Computed values

Ge2SbGaTe5 (P3m1)
functional: LDA
volume: 26 Å³/atom

α-quartz SiO2 (P3121), (0001)-plane biaxial strain: -2%
functional: non-SCC DFTB (tight binding)
volume: 12 Å³/atom
expt.: unstrained SiO2 (P3221): volume 13.03 Å³/atom (diffraction)